DFT results

DFT-PBEsol predicts that ordered RbIBr₀.₅Cl₀.₅ (Cm) (1:1 superlattice) has an atomic volume of 42.1 Å^3/atom.
PET-OMat-S (machine-learned potential) gives the Ca-In-La-Ga compound CaInLaGa (F-43m) an atomic volume of 28.2 Å^3/atom.
optPBE-vdW predicts that Hf₂S (dihafnium sulfide) (P6₃/mmc) (+2.4% uniaxial strain parallel to [11-20]) has an atomic volume of 19.9 Å^3/atom.
vdW-DF3-opt1 gives A15 Ta₃Sn (biaxial ε_∥ = -3.6%, (001) plane) an atomic volume of 17.5 Å^3/atom. Measurements on unstrained Ta3Sn (Pm-3n) find a volume of 18.36 Å³/atom (diffraction).
DFT-PBEsol gives In₂NAs (P-4m2) (biaxial ε_∥ = -2.4%, (001) plane) an atomic volume of 20.7 Å^3/atom.
r2SCAN+D3(BJ) gives Sn3Si2Ge (Cm) an atomic volume of 27.2 Å^3/atom.
DFT-PBEsol gives NiAs-type niobium monosulfide an atomic volume of 15.1 Å^3/atom. When it is measured, the volume is 15.42 Å³/atom (diffraction).
Vashishta (force field) predicts that WZ indium phosphide (biaxial ε_∥ = -4.5%, (10-10) plane) has an atomic volume of 24.6 Å^3/atom. In the lab, unstrained InP (F-43m) shows a volume of 25.03 Å³/atom (diffraction).
DFT-PBEsol gives ordered In₀.₅Al₀.₅N (R-3m) an atomic volume of 10.4 Å^3/atom.
DFT-PBEsol gives the Cu-Sn compound Cu₇Sn (Fm-3m) an atomic volume of 12.6 Å^3/atom.
DFT-PBEsol gives Sr₂CuInO₃S (P4/nmm) an atomic volume of 15.9 Å^3/atom.
optB88-vdW gives ordered In₀.₇₅Al₀.₂₅N (R3m) an atomic volume of 14.8 Å^3/atom.
DFT-r2SCAN predicts that the magnesium lanthanum cobalt phosphide MgLaCo₂P₂ (P-3m1) has an atomic volume of 15.6 Å^3/atom.
DFT-r2SCAN predicts that ordered Sc₀.₅In₀.₅N (I4₁/amd) (at a pressure of 2.5 GPa) has an atomic volume of 12.0 Å^3/atom.
SOGGA gives Ba2Mn3As2O2 (I-4m2) an atomic volume of 17.9 Å^3/atom.
r2SCAN-L predicts that ordered Ga₀.₂₅Al₀.₇₅N (Amm2) has an atomic volume of 10.7 Å^3/atom.